Within revPBE+D3(BJ), AlH3 in R-3c (at 20 GPa) is found to have a hole effective mass (harmonic mean over directions) of 0.623 m₀. cadmium oxide in #225 (P = 6 GPa) was studied in DFT-PBEsol (remark: without LO-TO splitting), where its highest-frequency Γ mode without LO–TO splitting equals 291 cm^-1. Measurements on CdO (rocksalt, Fm-3m) at ambient pressure find a highest zone-centre phonon of 262 cm⁻¹ (infrared measurements). Within DFT (LDA), rock-salt calcium sulfide in #225 is found to have a calculated E_gap of 2.00 eV. As measured, it has a band gap of 4.4 eV (indirect). Within DFT-r2SCAN, Mo2TaN3 in #189 is found to have a bulk modulus B0 of 362 GPa. PdAgSnSb in P3m1 was studied in DFT-PBEsol, where its elastic stiffness constant C13 equals 60.26 GPa, its elastic stiffness constant C33 equals 152.4 GPa, its elastic stiffness constant C44 equals 33.80 GPa, its direction-averaged ωp equals 6.297 eV, its Drude ħω_p (ab-plane component) equals 6.816 eV and its Drude plasma energy ħω_p along the c axis equals 5.102 eV. Within PET-MAD-S 1.6 (machine-learned potential), β′-AgMg (P = 10 GPa) is found to have a volume of 16.0 A^3/atom. In experiments on AgMg (Pm-3m) at ambient pressure, the volume is 18.00 Å³/atom (diffraction). AlInN2 in #156 ((0001) plane strained biaxially by -0.8%) was studied in DFT-PBEsol, where its bulk modulus B0 equals 169 GPa. Ti4CN3 in #123 was studied in DFT-r2SCAN, where its elastic stiffness constant C33 equals 601.1 GPa, its elastic stiffness constant C44 equals 194.9 GPa, its Poisson's ratio (Hill) equals 0.209, its vL (polycrystal) equals 10.34 km s⁻¹, its S-wave velocity of the polycrystalline material equals 6.275 km s⁻¹ and its ΘD (elastic) equals 970.3 K.